ZnPtF6 (space group R-3), -1% uniaxial strain along [11-20] by PBEsol -> calculated smallest direct gap 2.138 eV
ordered Na$_{0.5}$Li$_{2.5}$P (space group P3m1) by GW (G0W0 from PBE) -> calculated smallest direct gap 2.531 eV
KO4Cl (space group I41/a) by PBEsol -> calculated smallest direct gap 5.586 eV [experimental value: KO4Cl (Pnma): band gap 6.0 eV (approximate value)]
wurtzite AlP (space group P63mc), -3.6% biaxial strain in the (11-20) plane by PBE0@PBE -> calculated smallest direct gap 3.481 eV [experimental value: unstrained AlP (zincblende, F-43m): smallest direct gap 3.63 eV (at zone centre, extrapolated to 0 K)]
ordered GaTe$_{0.25}$Se$_{0.75}$ (space group P3m1) by LDA+SOC -> calculated smallest direct gap 0.178 eV
ordered Ba$_{0.5}$Sr$_{0.5}$TiO$_3$ (space group Fm$\bar{3}$m), +3% (001) biaxial strain, out-of-plane dimension fixed by WC -> calculated smallest direct gap 1.604 eV [experimental value: Ba0.5Sr0.5TiO3 (alloy, Pm-3m): smallest direct gap 3.96 eV (film, optical transmittance)]
HfGeSi4N8 (space group I-4) by GLLB-SC -> calculated smallest direct gap 3.982 eV
chalcopyrite MgSnAs$_2$ by HSE06@PBE -> calculated smallest direct gap 1.163 eV
GaAl$_2$BAs$_4$ (space group Cm) by HSE06@PBE -> calculated smallest direct gap 1.257 eV
ordered RbTa$_{0.5}$Nb$_{0.5}$O$_3$ (space group Fm$\bar{3}$m), in the K$_2$TaNbO$_6$ lattice by RPBE -> calculated smallest direct gap 1.800 eV
Na$_2$LiClBr$_2$ (space group P3m1), under biaxial strain of -3% in the (0001) plane by HSE06@PBE -> calculated smallest direct gap 5.348 eV
51R-SiC, +1.5% [0001] uniaxial strain by r2SCANh -> calculated smallest direct gap 4.132 eV [experimental value: unstrained SiC (3C, F-43m): smallest direct gap 6.0 eV (298 K)]
ordered LiTa$_{0.5}$Nb$_{0.5}$O$_3$ (space group Fm$\bar{3}$m) by r2SCAN -> calculated smallest direct gap 2.420 eV
ordered Zn$_2$Sn$_{0.5}$Si$_{0.5}$O$_4$ (space group F$\bar{4}$3m) by r2SCAN -> calculated smallest direct gap 2.097 eV
La$_2$Se$_2$HI (space group Pmm2) by HSE06@PBE -> calculated smallest direct gap 1.320 eV
ScAlN2 (space group P3m1) by GW (G0W0 from PBE) -> calculated smallest direct gap 4.545 eV
Ga$_2$InB$_3$N$_6$ (space group P3m1) by GW (G0W0 from PBEsol) -> calculated smallest direct gap 1.402 eV
ordered Ga$_{0.75}$Al$_{0.25}$P$_{0.75}$As$_{0.25}$ (space group P3m1) by HSE06 -> calculated smallest direct gap 1.816 eV
YSc$_3$InN$_5$ (space group I4mm) by B3LYP -> calculated smallest direct gap 1.659 eV
ordered Ge$_{2.5}$Si$_{0.5}$N$_4$ (space group Pm) by PBE+D3(BJ) -> calculated smallest direct gap 2.650 eV
Si$_3$Ge$_2$C$_3$ (space group Cmm2), under biaxial strain of +0.75% in the (001) plane by HSE06 -> calculated smallest direct gap 0.425 eV
wurtzite AlN (space group P6$_3$mc), [0001]–[1$\bar{1}$00] shear strain: +1.5% by GW (G0W0 from PBE) -> calculated smallest direct gap 5.776 eV [experimental value: unstrained AlN (hexagonal, P63mc): band gap 6.28 eV (0 K)]
Na2TaNbO6 (space group C2) by r2SCAN+rVV10 -> calculated smallest direct gap 4.396 eV
MoW$_2$O$_9$ (space group Cmmm) by PBE0 -> calculated smallest direct gap 2.733 eV